First-principles data

GaAl2N3 (space group Immm), P = 4 GPa by MGGAC -> calculated band gap 4.11 eV [experiment: GaAl2N3 (alloy, P63mc): band gap = 4.87 eV (film, optical transmittance and reflectance)]
ordered Cd0.25Zn0.75Te (space group P-4m2) by CAM-B3LYP -> calculated smallest direct gap 4.409 eV